CuRu2Sn [Pma2, No. 28] by DFT-r2SCAN => volume 14.6 Å³ per atom
GeSe [P21/m, No. 11] by optB86b-vdW => volume 23.5 Å³ per atom [observed: GeSe (Pnma): volume = 22.91 Å³/atom (diffraction)]
Ta6Nb5Ir [Immm] by DFT-r2SCAN => volume 17.6 Å³ per atom
CrMnTe3Zn [Imm2, No. 44] by r²SCAN+rVV10 => volume 29.5 Å³ per atom
NbSn2Bi [P4/nmm] by r²SCAN+rVV10 => volume 27.6 Å³ per atom
O5Ru2Zr [Pmn21, No. 31] by DFT-r2SCAN => volume 11.6 Å³ per atom
MgSc2Te4 [Fd-3m, No. 227] by r²SCAN+rVV10 => volume 31.3 Å³ per atom
C3NNb4 [P63/mmc, No. 194] by DFT-r2SCAN => volume 11.2 Å³ per atom